Calculated properties

Crystal	Symmetry	System	Theory	Result	experimental value
CoNi4Cu5	P-6m2	-	PET-OMat-S (machine-learned potential)	bulk modulus B_0 176 GPa	-
hexagonal Br₂MoN₂Nb	P6̄m2, no. 187	-	optB88-vdW	density of states within about 0.2 eV of the Fermi energy 0.846 states/eV per atom	-
tetragonal NdPd₂Si₂	I4/mmm, no. 139	-	r2SCAN meta-GGA	density of states within about 0.2 eV of the Fermi energy 0.638 states/eV per atom; near-E_F spin polarization 8.33 %; highest spin magnetic moment among all atomic sites 2.784 Bohr magnetons	-
WN	P63/mmc	-	GGA-PBEsol	average volume per atom 9.9 Å3/atom	WN (P-6m2): volume 10.23 Å³/atom (diffraction)
tetragonal Co₉TaTiW	P4mm, no. 99	-	SevenNet-0 (machine-learned potential)	bulk modulus B_0 210 GPa	-
MoTe2	-	sheet, +6% uniaxial strain along a shortest lattice vector	GGA-PBE	ΔE vs. the undeformed cell 25.91 meV/atom; 2D uniaxial stress σ (positive in tension) 3.624 N/m	-
orthorhombic B₄HfMg	Pmmm, no. 47	-	GGA-PBEsol	average volume per atom 9.6 Å3/atom	-
trigonal SeTe₃W₂	P3m1, no. 156	-1.6% (0001) biaxial strain	SevenNet-l3i5+D3(BJ) (machine-learned potential)	ΔE vs. the undeformed cell 6.181 meV/atom; mean in-plane stress σ_∥ (positive = tensile) -2.705 GPa	-
tetragonal AgCuNi₄Sn₂	P4/mmm, no. 123	+1% uniaxial strain parallel to [100]	revTPSS	calculated E_gap 0.00 eV	-
cubic Ni₅Ti	F4̄3m, no. 216	-	MACE-MPA-0 (machine-learned potential)	bulk modulus B_0 193 GPa	-
B2 AlRu	Pm-3m	-	SevenNet-l3i5 (machine-learned potential)	average volume per atom 13.6 Å3/atom	volume 13.39 Å³/atom (diffraction)
hexagonal HfN₂Zr	P6̄m2, no. 187	-	r2SCAN+SOC	formation energy per atom -1.88 eV per atom	-